Formula & Space group & Case & Theory & Remark & Result & lab value \\
\hline
ordered Ge$_{1.5}$Si$_{1.5}$N$_4$ & Cc, no. 9 & -1% biaxial strain in the (100) plane & DFT-PBE & - & longest distance from N to its first shell of neighbours 1.872 Å; strain normal to the (100) plane 0.672 % & - \\
ordered Hf$_{0.5}$Zr$_{0.5}$SnS$_4$ & - & two-dimensional (2D) nanosheet & DFT-PBE & - & ionization potential 6.49 eV & - \\
InNbO$_4$ & Cmmm, no. 65 & at 15 GPa & DFT-PBEsol & - & volume 11.5 Å³/atom & InNbO4 (P2/c) at ambient pressure: volume 11.96 Å³/atom (diffraction) \\
B1 LiBr & - & - & DFT-PBE & - & volume 21.1 Å³/atom & volume 20.81 Å³/atom (diffraction) \\
InBSeF$_4$ & F$\bar{4}$3m, no. 216 & - & DFT (LDA) & doubtful & density of states within about 0.2 eV of the Fermi level 0.073 states/eV per atom & - \\
rock-salt SiC & Fm-3m & - & MACE-MPA-0 (machine-learned potential) & doubtful: it includes the strain energy of another functional's geometry & energy relative to the P3m1 structure -19.91 meV/atom & - \\
PtNi$_5$Al$_2$ & R$\bar{3}$m, no. 166 & - & PET-OMat-S (machine-learned potential) & - & lowest optical phonon at the zone centre (negative if imaginary) 77.98 cm⁻¹ & - \\
TlGaPAs & Pmm2, no. 25 & -0.75% biaxial strain in the (001) plane & MACE-MPA-0 (machine-learned potential) & - & lowest optical phonon at the zone centre (negative if imaginary) 46.75 cm⁻¹ & - \\
Al$_3$P$_2$As & P3m1, no. 156 & - & r²SCAN+D3(BJ)-ATM & - & elastic constant C13 44.41 GPa; elastic constant C33 173.6 GPa; elastic constant C44 43.59 GPa; Poisson's ratio (Hill average) 0.262; Vickers hardness (empirical estimate) 7.472 GPa; longitudinal speed of sound in a polycrystal 7.326 km/s & - \\
ordered In$_{0.5}$Al$_{0.5}$Sb & R3m, no. 160 & +4.5% shear strain between [1-100] and [0001] & DFT-PBE & without LO-TO splitting & highest zone-center phonon 298 cm-1 & - \\
Hf$_2$ZrNbO$_8$ & Pmm2, no. 25 & +2% uniaxial strain along [100] & DFT-PBEsol & doubtful & density of states within about 0.4 eV of the Fermi level 0.255 states/eV per atom & - \\
ScGaO$_3$ & C2/m, no. 12 & - & DFT-PBEsol & - & lattice constant a 12.80 Å; lattice constant b 3.165 Å; lattice constant c 5.941 Å; density 4.595 g/cm³; mean distance to the nearest neighbour 1.889 Å; β of the conventional cell 102.3 ° & - \\
HgZn$_2$SeTe$_2$ & P3m1, no. 156 & -3.6% biaxial strain in the (0001) plane & DFT-PBEsol & - & volume 26.9 Å³/atom & - \\
PdNiSi$_2$ & Pmn2$_1$, no. 31 & -0.5% biaxial strain in the (100) plane & SCAN & - & calculated band gap 0.00 eV & - \\
Ge$_2$SbAlTe$_5$ & P3m1, no. 156 & - & rev-vdW-DF2 & - & lattice constant a 4.183 Å; lattice constant c 16.90 Å; density 6.045 g/cm³; mean distance to the nearest neighbour 2.913 Å; shortest distance from Ge to its first shell of neighbours 2.922 Å; longest distance from Ge to its first shell of neighbours 3.032 Å & - \\
NiAl2 & P-3m1 & +0.5% biaxial strain in the (0001) plane & MS2 & - & calculated band gap 0.00 eV & - \\